First-principles data

Within HSE06+D3(BJ)-ATM, the (11-20) surface of GaIn3As4 (space group R3m) (8.6 Å film) is found to have a computed energy band gap of 1.4 eV. Experimentally, bulk GaIn3As4 (alloy, F-43m) has a band gap of 0.57 eV (13 K, photoluminescence).
Within DFT-PBEsol, L12 Pd3Pt is found to have a computed energy band gap of 0.0 eV.
Within DFT-PBE, a (001) slab of SnO2 (tin dioxide) (about 8 Å thick) is found to have a computed energy band gap of 0.8 eV.
Within DFT (LDA), a sheet of Fe2SSe (space group P4mm) (4 layers) (remark: doubtful) is found to have a computed energy band gap of 0.0 eV.
Within HSE06@PBE, the (001) surface of GeSiO4 (space group C2) (6.3 Å film) is found to have a computed energy band gap of 4.7 eV.
The (11-20) facet of Cd1 Mg1 S1 Se1 (space group #156) (4.2 Å film) was studied in HSE06@PBE, where its computed energy band gap equals 3.7 eV.
Within HSE06@PBE, the (010) surface of GeSi3O8 (space group Immm) (9.0 Å film) is found to have a computed energy band gap of 5.0 eV.
Within HSE06@PBE, the (11-20) facet of hexagonal gallium phosphide (3.9 Å film) is found to have a computed energy band gap of 2.8 eV. Experimentally, GaP (P63mc) has a band gap of 2.19 eV (nanostructure, film, 10 K, photoluminescence excitation).
The (11-20) surface of InAlSb2 (space group P3m1) (6.7 Å film) was studied in DFT-PBEsol, where its computed energy band gap equals 0.5 eV.
The (110) facet of Hf1 S4 Sn1 (space group #74) (7.7 Å film) was studied in HSE06@PBE, where its computed energy band gap equals 1.8 eV.
A two-dimensional crystal of Mo1 Re1 S4 (space group #9) (2 layers) was studied in r2SCAN+D3(BJ), where its computed energy band gap equals 0.0 eV.
Within DFT-HSE06, a two-dimensional crystal of ordered In0.5Ga0.5S (space group #160) (2 layers) is found to have a computed energy band gap of 2.4 eV.
Within BLYP, tetragonal LaOCl (space group P4/nmm) is found to have a computed energy band gap of 4.2 eV.
Within DFT-PBEsol, the (100) facet of SiO2 (silica) (space group #4) (4.3 Å film) is found to have a computed energy band gap of 5.5 eV. Measurements on bulk SiO2 (quartz, P3121) find a band gap of 9.0 eV (approximate).
Within BLYP, a (110) slab of InP (indium phosphide) (about 8 Å thick) is found to have a computed energy band gap of 1.3 eV.
Within GW (G0W0@PBE), Ge1 O6 Pb1 Ti2 (space group #107) is found to have a computed energy band gap of 2.8 eV.
Within DFT (LDA), the (11-20) facet of Au1 Cu1 Li4 Sb2 (space group #160) (9.0 Å film) is found to have a computed energy band gap of 0.1 eV.
Within WC, Co2 Si3 W1 Zr3 (space group #38) is found to have a computed energy band gap of 0.0 eV.
PdAl2O4 (space group Fd-3m) was studied in revPBE, where its computed energy band gap equals 0.0 eV.
Within HSE06@PBE, a two-dimensional crystal of α-platinum dioxide (space group #164) (3 layers) is found to have a computed energy band gap of 2.9 eV. As measured, PtO2 (P-3m1) has a band gap of 1.8 eV (nanostructure, quoted from Jin et al.).
The (001) facet of Cd3 S1 Se2 (space group #71) (11.8 Å film) was studied in DFT-r2SCAN (remark: doubtful: the gap is so narrow that the bands may be crossed or inverted), where its computed energy band gap equals 0.1 eV.
Within DFT (LDA), Ta2C (tantalum hemicarbide) (space group #227) is found to have a computed energy band gap of 0.0 eV. As measured, Ta2C (hexagonal) has a band gap of 0 eV (metallic, no gap).
Within DFT (LDA), the (11-20) facet of As1 Cd1 Hg1 I1 (space group #160) (9.2 Å film) is found to have a computed energy band gap of 1.1 eV.
Within PBE0@PBE, BaCaF4 (space group R-3m) is found to have a computed energy band gap of 9.4 eV.